Computed values

compound  space group  method  V/N [Å³/atom]  experiment
AuBi  P63/mmc  PET-OMat-S (machine-learned potential)  26.3  -
Zn₄Pt₄Rh₃IrSc₄  No. 215  r²SCAN  15.3  -
Al₂Ga₃N₂P₃  No. 119  r²SCAN  16.0  -
RhScLaSi₂  No. 119  MACE-MPA-0 (machine-learned potential)  19.6  -
ZnBeSeTe  No. 156  GGA-PBEsol  22.2  -
CsCdAs  P4/nmm  GGA-PBEsol  30.6  -
TiTe5  Cmcm  r2SCAN+D3(BJ)  31.8  -
HfPtSi  Pnma  GGA-PBEsol  15.8  volume = 15.91 Å³/atom (diffraction)
Cu3Au-type Cu₃Pd  -  MEAM (force field)  12.0  volume = 12.56 Å³/atom (diffraction)
ScCuSeS  Cm  GGA-PBEsol  18.7  -
Mo₂WReNb₈  No. 12  GGA-PBEsol  16.6  -
PtCaGe  No. 198  r2SCAN+D3(BJ)+SOC  22.0  PtCaGe (Pnma): volume = 19.59 Å³/atom (diffraction)
BiGaO3  Pnma  GGA-PBEsol  11.7  -
NbVO₄  No. 60  r²SCAN  10.7  -
Ag₆Rh₂Sc₇Mg  No. 107  HSE06  19.0  -
VTiNb₂S₂O₆  No. 38  GGA-PBEsol  12.5  -
CsSrCl₃ (cesium strontium chloride)  No. 127  HSE06  36.1  -
CoRh  No. 10  PET-OMat-S (machine-learned potential)  12.6  -
LaRhSi  P213  GGA-PBEsol  21.2  -
Rh5AgIn4  P4/mmm  r2SCAN+D3(BJ)-ATM  16.1  -
PdIr₄Sc₅  No. 123  r²SCAN  16.9  -
Ge₂SbSe₃  No. 11  rVV10  27.4  -
Pd5Pt3Si  Imm2  SOGGA  14.2  -
Ti₅Si₂N₃  No. 71  HSE06  12.0  -